Computed values

TiMoN₂ (titanium molybdenum nitride) in #164; DFT-PBEsol; V/N 9.6 Å^3/atom
Ag4 Br1 Cl3 in #221; DFT-PBE; V/N 22.8 Å^3/atom
N2 Si1 Zn1 in #160; DFT-PBE; V/N 10.8 Å^3/atom
Ta₂NbVO₈ (tantalum niobium vanadium oxide) in #21; DFT-PBEsol; V/N 12.7 Å^3/atom
Al3BP4 in P-43m; GFN1-xTB (tight binding); V/N 19.0 Å^3/atom
SrMgO₂ (strontium magnesium oxide) in #62; rigid-ion Morse (force field); V/N 13.4 Å^3/atom
Mo1 S2 Se4 Te2 W3 in #6; PET-OMat-S+D3(BJ) (machine-learned potential); V/N 20.5 Å^3/atom
Cs2 F1 H5 Mn1 in #107; DFT-PBEsol; V/N 18.8 Å^3/atom
MgCdPb₂O₄ (magnesium cadmium lead oxide) in #107; r2SCAN+rVV10; V/N 17.5 Å^3/atom
TaNb₃N₄ (tantalum niobium nitride) in #25; DFT-r2SCAN; V/N 10.8 Å^3/atom
MgCo₂S₄ (magnesium cobalt sulfide) in #227; PET-OMat-S (machine-learned potential); V/N 16.8 Å^3/atom
rock-salt MnO in Fm-3m; DFT-PBE (remark: not the ground state); V/N 11.0 Å^3/atom; vs observed: volume = 10.97 Å³/atom (diffraction)